r2SCAN meta-GGA run on PbPtN (P42/mmc) finished: density of states within about 0.2 eV of the Fermi level = 0.331 states/eV per atom
HSE06 hybrid DFT run on Nb6WSi (Pm-3), lattice parameters set to V6WSi values finished: density of states within about 0.2 eV of the Fermi level = 0.421 states/eV per atom, shear modulus (Hill average) = 149.7 GPa, Young's modulus (Hill average) = 406.6 GPa, elastic constant C11 = 755.5 GPa, elastic constant C12 = 335.7 GPa, elastic constant C44 = 119.1 GPa
DFT-LDA run on YGe3 (Cmcm), +2% biaxial strain in the (100) plane, other dimensions held finished: density of states within about 0.2 eV of the Fermi level = 0.340 states/eV per atom
DFT (PBEsol) run on dicobalt silicide (P63/mmc) finished: density of states within about 0.2 eV of the Fermi level = 0.886 states/eV per atom
DFT-LDA run on γ′-Pt3Al, -1% biaxial strain parallel to (111) finished: density of states within about 0.2 eV of the Fermi level = 0.658 states/eV per atom, mean Fermi velocity = 3.875 10⁵ m/s
DFT (PBEsol) run on PdCo2Pt5Ni2 (P2/m), -2% axial strain in the [100] direction finished: density of states within about 0.2 eV of the Fermi level = 1.187 states/eV per atom, spin polarisation near the Fermi level = -44.20 %, largest spin moment on one atom = 1.918 μB, energy relative to the unstrained cell = 5.392 meV/atom, uniaxial stress, positive in tension = -6.275 GPa
r2SCAN+SOC run on CaPdPtGe2 (I-4m2) finished: density of states within about 0.2 eV of the Fermi level = 0.501 states/eV per atom
r2SCAN meta-GGA run on Cu3FeSe2S2 (Cmm2) finished: density of states within about 0.2 eV of the Fermi level = 0.386 states/eV per atom, spin polarisation near the Fermi level = 86.90 %, largest spin moment on one atom = 3.031 μB
r2SCAN meta-GGA run on Mg3Lu4Al (P4/mmm) finished: density of states within about 0.2 eV of the Fermi level = 0.718 states/eV per atom, shear modulus (Hill average) = 34.44 GPa, Young's modulus (Hill average) = 84.95 GPa, elastic constant C11 = 75.37 GPa, elastic constant C12 = 41.19 GPa, elastic constant C13 = 44.13 GPa
AM05 run on TaRu4Al3 (P4/mmm) finished: density of states within about 0.2 eV of the Fermi level = 0.542 states/eV per atom
HSE06 hybrid DFT run on Nb5CN4 (R-3m) finished: density of states within about 0.2 eV of the Fermi level = 0.372 states/eV per atom
r2SCAN meta-GGA run on Hf2FeCo6 (C2/m) finished: density of states within about 0.2 eV of the Fermi level = 0.947 states/eV per atom, spin polarisation near the Fermi level = -56.81 %, largest spin moment on one atom = 2.497 μB
HISS run on 2H-niobium diselenide (P63/mmc), +2% strain along the [11-20] axis, no transverse cell relaxation finished: density of states within about 0.2 eV of the Fermi level = 0.773 states/eV per atom
HSE06 hybrid DFT run on CaMg2Ru (Cmcm) finished: density of states within about 0.2 eV of the Fermi level = 0.379 states/eV per atom
HSEsol+SOC run on Ru3PtNiAl5 (P4mm), under +3% shear between [001] and [100] finished: density of states within about 0.2 eV of the Fermi level = 0.231 states/eV per atom
DFT-LDA run on cobalt mononitride (P-6m2) finished: density of states within about 0.2 eV of the Fermi level = 1.185 states/eV per atom, mean Fermi velocity = 2.223 10⁵ m/s
HSE06 hybrid DFT run on Ti4O5 (I4/m), -2% biaxial strain in the (100) plane finished: density of states within about 0.2 eV of the Fermi level = 0.304 states/eV per atom, energy relative to the unstrained cell = -3.865 meV/atom, mean in-plane stress, positive in tension = -2.680 GPa
r2SCAN+D3(BJ) run on Hf2TiTe6 (C2/m), -1% biaxial strain parallel to (100) finished: density of states within about 0.2 eV of the Fermi level = 0.262 states/eV per atom, energy relative to the unstrained cell = 1.062 meV/atom, mean in-plane stress, positive in tension = -0.538 GPa
rev-vdW-DF2 run on Ir3PtAl4 (R-3m) finished: density of states within about 0.2 eV of the Fermi level = 0.723 states/eV per atom
optB86b-vdW run on Ni3AgSn2Sb (Cm) finished: density of states within about 0.2 eV of the Fermi level = 0.471 states/eV per atom
r2SCAN+SOC run on Rh2Pd2SbAs (P4mm) finished: density of states within about 0.2 eV of the Fermi level = 0.150 states/eV per atom
DFT-LDA run on CrMo3 (Fm-3m), external pressure of 5 GPa finished: density of states within about 0.2 eV of the Fermi level = 0.618 states/eV per atom
DFT-LDA run on Pt2Mo-type VNi2 (Immm), +2.4% biaxial strain parallel to (001) finished: density of states within about 0.2 eV of the Fermi level = 0.934 states/eV per atom, mean Fermi velocity = 3.298 10⁵ m/s
TASK run on MnRh2Ga (I4/mmm) finished: density of states within about 0.2 eV of the Fermi level = 0.408 states/eV per atom, mean Fermi velocity = 5.288 10⁵ m/s, spin polarisation near the Fermi level = 37.95 %, largest spin moment on one atom = 4.114 μB
TM run on TaRh3Co3Al (Amm2), under +1.5% shear between [001] and [010] finished: density of states within about 0.2 eV of the Fermi level = 0.858 states/eV per atom
BEEF-vdW run on Sr2Mn4Si3Ge (Amm2), external pressure of 2 GPa finished: density of states within about 0.2 eV of the Fermi level = 0.564 states/eV per atom, spin polarisation near the Fermi level = -30.67 %, largest spin moment on one atom = 2.073 μB
r2SCAN meta-GGA run on Zr3Pd2PtIn3 (P-62m), lattice parameters set to Ti3Pd2PtIn3 values (remark: doubtful) finished: density of states within about 0.2 eV of the Fermi level = 0.620 states/eV per atom
DFT (PBEsol) run on VSi2 (I4/mmm) finished: density of states within about 0.2 eV of the Fermi level = 0.399 states/eV per atom, mean Fermi velocity = 5.064 10⁵ m/s, shear modulus (Hill average) = 136.2 GPa, Young's modulus (Hill average) = 327.9 GPa, energy relative to the P6422 structure = 68.90 meV/atom, Poisson's ratio (Hill average) = 0.204; vs experimental value: VSi2 (P6222): shear modulus 147.9 GPa (single crystal, Hill average of measured single-crystal elastic constants), Young's modulus 342.6 GPa (single crystal, Hill average of measured single-crystal elastic constants), Poisson's ratio 0.158 (single crystal, Hill average of measured single-crystal elastic constants)
r2SCAN meta-GGA run on Pt4RhCu5 (C2/m) finished: density of states within about 0.2 eV of the Fermi level = 0.801 states/eV per atom
vdW-DF-C09 run on PtTi4Al5 (P4/m) finished: density of states within about 0.2 eV of the Fermi level = 0.600 states/eV per atom
r2SCAN meta-GGA run on SrCuS2 (Cmcm) finished: density of states within about 0.2 eV of the Fermi level = 0.143 states/eV per atom
HSE06 hybrid DFT run on ScTiRu (P-62m) finished: density of states within about 0.2 eV of the Fermi level = 0.846 states/eV per atom